At the DFT (r2SCAN) level, a (10-10) slab of Sc₄RhPt₂Zn [R-3m] (4.0 Å thick film) shows a specific surface energy of 1.5 J m⁻².

According to N12, Mo at the Si position in eulytite (Bi₄Si₃O₁₂) (1/6 substitution) (remark: doubtful: it includes the strain energy of another functional's geometry) has a ΔE_sub of 5.2 eV.

At the hybrid DFT (HSE06) level, a (001) slab of ordered SrSe₀.₈Te₀.₂ [I4/m] (6.3 Å thick film) shows an electron affinity (EA) of 1.9 eV.

According to EAM (force field), Ti₄Fe [I4/m] has a G_Hill of 26.18 GPa, a VRH Young's modulus of 73.12 GPa, an elastic stiffness constant C11 of 172.6 GPa, an elastic stiffness constant C12 of 63.02 GPa, an elastic stiffness constant C13 of 114.6 GPa and an elastic stiffness constant C33 of 134.3 GPa.

According to DFT-PBEsol, a (010) slab of Y₂LuScO₆ [P2₁/c] (5.5 Å thick film) has a VBM depth below vacuum of 5.6 eV.

According to r2SCAN+D3(BJ), an ultrathin sheet of Pt₄S₂Se₃Te₃ [Cm] (1 ML) has an energy of cleavage of 0.5 J m⁻².

According to r2SCAN+rVV10, C at the S position in 1T-NbS₂ (with 12.5% carbon) has a unit-cell parameter a of 3.389 Å, a length of lattice vector c of 5.829 Å, an average distance from the impurity site to the 3 nearest atoms of 2.029 Å and a volumetric strain based on volume per atom of -0.726 %.

At the DFT (r2SCAN) level, Hf₂C [Fd-3m] shows a unit-cell parameter a of 9.244 Å.

According to r2SCAN+SOC, La₂Ir₂RhHg [C2/m] (remark: doubtful: it includes the strain energy of another functional's geometry) has an E_f of -0.6 eV atom⁻¹.

According to rVV10, Ta at the Sn position (site 1 of 2) in ZrSnS₄ [P1] (1/4 substitution) has a ΔE_sub of -2.4 eV.

At the DFT (r2SCAN) level, Pd₂Ga₂Al [P-3m1] shows an E_f of -0.6 eV atom⁻¹.

At the r2SCAN+rVV10 level, BiSb₂Te₃ [P-3m1] shows a calculated E_gap (HOMO-LUMO) of 0.000 eV.

At the DFT-PBEsol level, a (001) slab of YRh₄Ge₂ [P4₂/mnm] (3.8 Å thick film) shows a specific surface energy of 2.0 J m⁻².

At the rMS-RPBEl level, Nb₅Se₄ [I4/m] shows a density of electronic states g(E) within roughly 0.4 eV on either side of the Fermi level of 0.543 states/eV per atom.

At the hybrid DFT (HSE06) level, Ag₄CuAuN₂Te₈ [P-4] shows an E_f of 0.3 eV atom⁻¹.

According to DFT-PBEsol, Sr at the Zr position (8-fold site) in Zr₃GeO₈ [I-42m] (1/6 substitution) has a ΔE_sub of 6.9 eV.

Experimentally, Sn3O4 (P21/c) has a band gap of 2.61 eV (nanostructure, diffuse reflectance). According to DFT (r2SCAN), Pb at the Sn position (3-fold site) in Sn₃O₄ [P2₁/c] (1/12 substitution) has a calculated max. energy gap near EF of 2.200 eV and a calculated E_gap (HOMO-LUMO) of 2.200 eV.

At the rev-vdW-DF2 level, W₃Se₅Te [Cm] shows an E_f of -0.5 eV atom⁻¹.

At the DFT-PBEsol level, the (10-10) surface of Sc2C [P-3m1] (8.5 Å film) shows a WF of 2.7 eV.

At the DFT-PBEsol level, LuScC₃N₆ [R3] shows a low-frequency dielectric constant of 10.

According to DFT-PBEsol, SrPtAl₂ [R-3m] has a unit-cell parameter a of 4.296 Å, a length of lattice vector c of 16.86 Å, a crystal density of 6.223 g/cc, a mean nearest-neighbour distance of 2.743 Å and a shortest nearest-neighbor distance of 2.539 Å.

At the hybrid DFT (HSE06) level, a (010) slab of AgCdInS₃ [Cm] (6.1 Å thick film) shows a calculated energy band gap of 2.2 eV.

According to hybrid DFT (HSE06), the neutral Ne interstitial in PtSe [P4₂/m] (Se-rich limit, 32-atom supercell) (remark: doubtful: it includes the strain energy of another functional's geometry) has an E_form of 3.1 eV.

According to hybrid DFT (HSE06), a neutral missing P atom (site 2 of 4) in In₃Ga₂P₄As [Cm] (relative to the pure elements, supercell of 30 atoms) (remark: doubtful: it includes the strain energy of another functional's geometry) has an E_form of 3.3 eV.